First-principles data

crystal, space group, case, theory, remark, formation enthalpy [eV per atom], observed
PbSnSeS, I-4m2, -, PET-OMAD-S (machine-learned potential), -, -0.49, -
magnesium carbide (MgC2), I4/mmm, -, PET-OMAD-S (machine-learned potential), -, 0.48, "MgC2 (tetragonal, P42/mnm): formation enthalpy 87.86 kJ/mol (298.15 K)"
Ga2Al2SiO8, C2/m, -, DFT-PBE, -, -2.47, -
scandium indium aluminum oxide (Sc2InAlO6), Cm, -, DFT-PBE, -, -2.92, -
GaAlBi2, P3m1, -, RPBE, doubtful: it includes the strain energy of another functional's geometry, 0.07, -
Pt2Se3Te, P3m1, "sheet, 1 layer", PBE+D3(BJ), -, -0.26, -
MnCuInAl, P4mm, -, DFT-PBE, -, -0.02, -
LiBiSb7InTe14, Pm, -, PBE+D3, doubtful: it includes the strain energy of another functional's geometry, -0.21, -
chromium niobium oxide (CrNbO4), I-4m2, -, DFT-r2SCAN, -, -2.68, -
Nb2CN, Imm2, -, PET-OMAD-S (machine-learned potential), -, -0.99, -
lead hafnium zirconium oxide (Pb4Hf3ZrO12), I4mm, -, SevenNet-0 (machine-learned potential), -, -2.57, -
HfTiGe2, Amm2, -, DFT (LDA), doubtful: it includes the strain energy of another functional's geometry, -0.54, -
ordered PtS0.25Se1.75, Pm, -, rev-vdW-DF2, -, -0.39, -
Lu2Si4TaNbO16, P-4m2, -, MACE-MPA-0 (machine-learned potential), -, -3.11, -
SnPS3, R-3, -, PBE+D2, doubtful: it includes the strain energy of another functional's geometry, -0.40, -
magnesium aluminum silicide (MgAl3Si8), R-3m, -, WC, -, 0.15, -
ordered InSe0.5S0.5, R3m, -, DFT (LDA), doubtful: it includes the strain energy of another functional's geometry, -0.56, -
In6AsSb5, P3m1, -, DFT-r2SCAN, -, -0.25, -
Al3GaSb3As, Pm, -, WC, doubtful: it includes the strain energy of another functional's geometry, -0.18, -
Ga2In2Al4Te3Se5, Pm, -, MACE-MPA-0+D3(BJ) (machine-learned potential), -, -0.48, -
stishovite (SiO2), P42/mnm, -, DFT (LDA), -, -3.12, "formation enthalpy -874.4 kJ/mol, or -3.0207 eV/atom (stishovite, 298 K)"
Mg6P2SbAs, C2/m, -, DFT-PBE, -, -0.39, -
B20 AlPt, P213, -, PET-MAD-S 1.6 (machine-learned potential), -, -1.11, formation enthalpy -47.95 kcal/mol (298 K)
intermetallic Ti2PtZn, P4mm, -, DFT-PBE, -, -0.54, -
ScSb3Se2Te4, Pm, -, DFT (LDA), doubtful: it includes the strain energy of another functional's geometry, -0.48, -
Hg2SO4, P2/c, -, MACE-MPA-0+D3(BJ) (machine-learned potential), -, -1.15, "formation enthalpy -740 kJ/mol (298.15 K, CODATA evaluation of measurements)"
intermetallic CoPdNi, P3m1, -, vdW-DF2, doubtful: it includes the strain energy of another functional's geometry, 0.21, -
WC-type TaC, -, -, PET-OMat-S (machine-learned potential), -, -0.23, "TaC (NaCl type, Fm-3m): formation enthalpy -34.2 kcal/mol, or -0.742 eV/atom (298 K)"
silver gallium bromide (AgGaBr4), C2/m, -, PET-OMat-S+D3(BJ) (machine-learned potential), -, -0.83, -
Ga2In6Te7S, Amm2, -, MACE-MPA-0 (machine-learned potential), -, -0.33, -
strontium calcium zinc phosphide (SrCaZn4P4), C2/m, -, DFT-r2SCAN, -, -0.83, -
hafnium niobium selenide (HfNbSe4), P2/m, -, DFT (LDA), doubtful: it includes the strain energy of another functional's geometry, -1.06, -